Computed values

Compound & Space group & System & expt. & Theory & Remark & Result \\
\hline
rutile VO2 & P42/mnm & -1.2% biaxial strain in the (110) plane & unstrained VO2 (P42/mnm): volume = 9.77 Å³/atom (diffraction) & PET-OMat-S (machine-learned potential) & doubtful: it relaxed to a cell whose proportions differ from the given one's by over 8% & V/N 10.1 Å³ per atom \\
Ga₆InSb₇ & Imm2, no. 44 & +1.5% uniaxial deformation along [010], cell otherwise fixed & - & DFT-PBEsol & - & mean NN distance 2.672 Å; shortest Sb–neighbor distance in the first coordination shell 2.658 Å; maximum first-shell bond length around antimony 2.824 Å \\
NbVCB & R3m, no. 160 & in the VNbCN lattice & - & DFT (r2SCAN) & doubtful: the average over energy may be far from the value at the Fermi level itself, and can even change the other way & electronic DOS in a window of about ±0.2 eV centered on the Fermi energy 0.436 states/eV per atom \\
NiSi & Pmmn, no. 59 & -1.2% equibiaxial strain in (100) & NiSi (Pmmn): a = 3.021 Å (synchrotron powder XRD, on the paper's own axes); unstrained NiSi (B31 (MnP type), Pnma): density = 5.86 g/cm³ & DFT-PBEsol & - & unit cell dimension a 3.024 Å; length of lattice vector b 3.218 Å; cell length c 4.626 Å; theoretical density 6.402 g cm⁻³; mean NN distance 2.309 Å; shortest Si–neighbor distance in the first coordination shell 2.309 Å \\
Co₂RuTa & P4/mmm, no. 123 & - & - & DFT-PBE & without LO-TO splitting & maximum zone-center phonon frequency (no LO-TO splitting) 228 cm-1 \\
K₂As₂SnS₆ & P-3, no. 147 & - & volume = 25.59 Å³/atom (293 K, diffraction) & DFT-PBE & - & V/N 27.1 Å³ per atom \\
Zn₂Eu₂P₃ & C2/m, no. 12 & - & volume = 21.38 Å³/atom (200 K, diffraction) & PBE+U & - & V/N 21.6 Å³ per atom \\
TiHf₃O₈ & P-4m2, no. 115 & in the Hf₃ZrO₈ lattice & - & RPBE & - & theoretical min. direct gap 2.357 eV \\
Si₃GeN₄SeO & P1, no. 1 & - & - & PBE+D3(BJ) & doubtful & direction-averaged hole mass mh (harmonic mean) 2.966 m_e \\
RuGa2 & Fddd & on the lattice of RuAl2 & unstrained RuGa2 (Fddd): optical gap = 0.85 eV (298 K) & HSEsol & - & theoretical E_gap 0.48 eV \\
La2RuGaO6 & I4/m & - & - & MACE-MPA-0 (machine-learned potential) & - & lowest zone-center optical phonon frequency (negative if imaginary) -122.3 cm-1 \\
Ta₅P₆ & P6₃/mcm, no. 193 & - & - & PET-OMat-S (machine-learned potential) & without LO-TO splitting & maximum zone-center phonon frequency (no LO-TO splitting) 406 cm-1 \\
MnB₂ & P6/mmm, no. 191 & - & band gap = 0 eV (a metal, no gap) & AM05 & - & theoretical E_gap 0.00 eV \\
GaAlCu₂O₄ & P-3m1, no. 164 & - & - & SevenNet-l3i5+D3(BJ) (machine-learned potential) & - & enthalpy of formation -1.72 eV/atom \\
ZrHf₃O₈ & P4/mmm, no. 123 & - & - & MACE-MPA-0 (machine-learned potential) & - & V/N 11.0 Å³ per atom \\
TiPbO₃ & Amm2, no. 38 & - & - & GW (G0W0 from PBE) & - & theoretical min. direct gap 4.173 eV \\
CrKCsO₃ & Cmce, no. 64 & - & - & DFT (r2SCAN) & - & maximum site-projected spin moment 1.750 μ_B \\
PdCo₃ & P-6m2, no. 187 & - & - & DFT-PBE & - & unit cell dimension a 2.607 Å; cell length c 8.269 Å; theoretical density 9.660 g cm⁻³; mean NN distance 2.493 Å \\
AlGa₂YN₄ & P-42m, no. 111 & - & - & DFT (LDA) & - & theoretical E_gap 1.55 eV \\
ZrSiC2 & P3m1 & - & - & HSE06@PBE & - & theoretical E_gap 1.49 eV \\
BaGeO₃ & P6₃mc, no. 186 & - & - & rigid-ion Morse (force field) & doubtful & elastic stiffness constant C44 0.55 GPa; ν_VRH 0.373 \\
Mg₂SSe & P-4m2, no. 115 & - & - & GW (G0W0 from LDA) & - & theoretical E_gap 4.06 eV \\
ZnSn₂CdO₄ & Pmm2, no. 25 & under 6 GPa & - & PBE+D3(BJ) & - & V/N 14.5 Å³ per atom \\
AlInO₃ & Pm-3m, no. 221 & - & - & DFT-PBE & - & V/N 10.3 Å³ per atom \\
MoW₃Se₈ & P-6m2, no. 187 & +1% equibiaxial strain in (0001) & - & GFN1-xTB (tight binding) & - & electron band mass 1.01 m_e \\
Nb₄CN₃ & R-3m, no. 166 & strained +3% in shear between [0001] and [1-100] & - & PET-OMAD-S (machine-learned potential) & - & E(ε) − E(0) 5.555 meV per atom; σ_shear 5.391 GPa \\
Sn₂PbBaO₆ & Pmm2, no. 25 & - & - & MACE-MPA-0 (machine-learned potential) & - & lowest zone-center optical phonon frequency (negative if imaginary) 43.85 cm-1 \\
Sc₂BiLaO₆ & R32, no. 155 & - & - & MACE-MPA-0 (machine-learned potential) & without LO-TO splitting & maximum zone-center phonon frequency (no LO-TO splitting) 647 cm-1 \\
InBSb2 & P3m1 & - & - & DFT-PBEsol & - & lowest zone-center optical phonon frequency (negative if imaginary) 26.28 cm-1 \\
CuSbSe2 & R3m & - & - & DFT-PBEsol & - & electronic DOS in a window of about ±0.2 eV centered on the Fermi energy 0.460 states/eV per atom; mean Fermi speed 3.734 10⁵ m/s \\
VOCl & - & atomically thin sheet & - & AM05 & - & electronic DOS in a window of about ±0.2 eV centered on the Fermi energy 0.868 states/eV per atom; spin polarization near the Fermi level 99.98 %; maximum site-projected spin moment 1.894 μ_B \\
fluorite-type SiO2 & Fm-3m & - & - & MACE-MPA-0 (machine-learned potential) & - & total-energy difference E − E_P6222 1147 meV per atom \\